## ordered PbHf₀.₅Ti₀.₅O₃ in R3m, No. 160
revPBE results
calculated Eg (direct): 2.801 eV

## LiCo₆N₄ in P6̄m2, No. 187
DFT (PBE) results
magnetic moment: 0.29 μ_B/atom

## Sc4InN5 in R-3m, -1.5% uniaxial strain along [11-20]
PET-MAD-S 1.6 (machine-learned potential) results
total energy per atom referenced to zero strain: 3.096 meV/atom
axial stress under uniaxial loading (tensile positive): -5.821 GPa

## CrFeB₂ in I4₁md, No. 109
SevenNet-l3i5 (machine-learned potential) results
GH: 116.9 GPa
Hill Young's modulus EH: 304.5 GPa
elastic stiffness coefficient c11: 364.9 GPa
elastic stiffness coefficient c12: 231.7 GPa
elastic stiffness coefficient c13: 189.5 GPa
elastic stiffness coefficient c33: 360.1 GPa

## FeIrNi₂ in Fm3̄m, No. 225
DFT-LDA results
remark: doubtful: a missing or small moment may come from starting with too little spin, or none
volume: 11.1 Å³ per atom

## palladium thiophosphate in P3̄m1, No. 164, -1.5% biaxial strain in (0001), no Poisson relaxation
rev-vdW-DF2 results
hole eff. mass (directional harmonic avg.): 1.089 mₑ

## ordered Mo₀.₂₅W₀.₇₅Se₂, freestanding sheet, in-plane εxx = εyy = +2%
r2SCAN meta-GGA results
average nearest-neighbour interatomic distance: 2.548 angstrom
vertical distance between the top and bottom atoms: 3.277 angstrom
shortest bond length from Se to its first coordination sphere: 2.546 angstrom
maximum first-shell Se–neighbour separation r_max: 2.554 angstrom

## TeGeO₄ in Cmmm, No. 65
DFT (PBEsol) results
remark: without LO-TO splitting
highest phonon wavenumber at q = 0 (without LO–TO splitting): 684 cm^-1

## Pt2Mo-type VNi₂, (100) plane strained biaxially by -0.5%
DFT (PBEsol) results
volume: 10.9 Å³ per atom
expt.: unstrained VNi2 (Immm): volume 11.57 Å³/atom (diffraction)

## WMoSe4 in P-6m2
HSE06 hybrid DFT results
calculated Eg (direct): 1.710 eV
expt.: WMoSe4 (alloy, P63/mmc): smallest direct gap 1.56 eV (optical absorption at room temperature)

## stishovite (SiO2) in P42/mnm, +2.25% shear strain between [001] and [110]
DFT (PBE) results
calculated Eg (direct): 5.016 eV
expt.: unstrained SiO2 (P42/mnm): optical gap 8.75 eV (single crystal, 290 K, optical absorption threshold)

## tetragonal molybdenum dioxide, at 5 GPa, starting from the rutile structure
DFT-LDA results
magnetic moment: 0.41 μ_B/atom

## MgSiSb₂ in R3m, No. 160
DFT (PBEsol) results
formation enthalpy: 0.11 eV/atom

## SnZnSeTe in Pm, No. 6, -3% biaxial strain in (001), no Poisson relaxation
PET-OMat-S (machine-learned potential) results
total energy per atom referenced to zero strain: 10.79 meV/atom
direction-averaged in-plane stress σip (positive for tension): -2.005 GPa

## In₄NAs₃ in Pmm2, No. 25, (010) plane strained biaxially by +2%
TPSS results
remark: doubtful: the average over energy may be far from the value at the Fermi level itself, and can even change the other way
N(E) within ~0.2 eV of EF: 0.047 states/eV per atom

## Sb2TaOsO8 in I-4
DFT (PBE) results
theoretical density: 7.827 g/cm^3
average nearest-neighbour interatomic distance: 1.964 angstrom
cell length a: 5.279 angstrom
c-axis lattice parameter: 11.31 angstrom
Os-site bond length averaged over the 4 nearest neighbours: 1.869 angstrom

## ordered ZnSe₀.₅Te₀.₅ in R3m, No. 160, (0001) plane strained biaxially by +0.5%
DFT (PBEsol) results
volume: 25.3 Å³ per atom

## MgCdZnO3 in P3m1, -2% biaxial strain in the (0001) plane
DFT (PBEsol) results
cell length a: 3.037 angstrom
c-axis lattice parameter: 7.821 angstrom
theoretical density: 6.648 g/cm^3
average nearest-neighbour interatomic distance: 2.146 angstrom
shortest bond length from Mg to its first coordination sphere: 2.098 angstrom
maximum first-shell Mg–neighbour separation r_max: 2.114 angstrom

## CaCdSSe in Pmm2, No. 25
PW91 results
calculated electronic band gap: 1.68 eV

## ordered CsCd₀.₅Hg₀.₅Cl₃ in Fm3̄m, No. 225
DFT (PBE) results
CBM effective mass: 0.18 mₑ

## MnCo3Ni in R3m
DFT (PBEsol) results
volume: 10.3 Å³ per atom

## L11 NiCu in R3̄m, No. 166
DFT (PBEsol) results
mean magnitude of the group velocity on the Fermi surface: 3.330 10⁵ m/s
largest on-site spin moment: 0.000 μB

## ordered Hf₀.₅Zr₀.₅Se₂ in P2₁/m, No. 11, -2% uniaxial deformation along [100]
DFT (PBEsol) results
CBM effective mass: 0.35 mₑ

## RuNiAgAl in F4̄3m, No. 216
SevenNet-0 (machine-learned potential) results
remark: without LO-TO splitting
highest phonon wavenumber at q = 0 (without LO–TO splitting): 213 cm^-1